Formula  Symmetry  Case  Theory  Remark  ω_max(Γ) [cm⁻¹]  measured
gray As  R-3m  +2.4% biaxial strain in the (0001) plane, other dimensions held  rev-vdW-DF2  without LO-TO splitting  228  As (R-3m): highest zone-centre phonon 256 cm⁻¹ (at room temperature, by Raman spectroscopy, on a single crystal)
CdHgSSe  P3m1  (0001) in-plane biaxial strain of -0.8%  Stillinger-Weber (force field)  without LO-TO splitting  360  -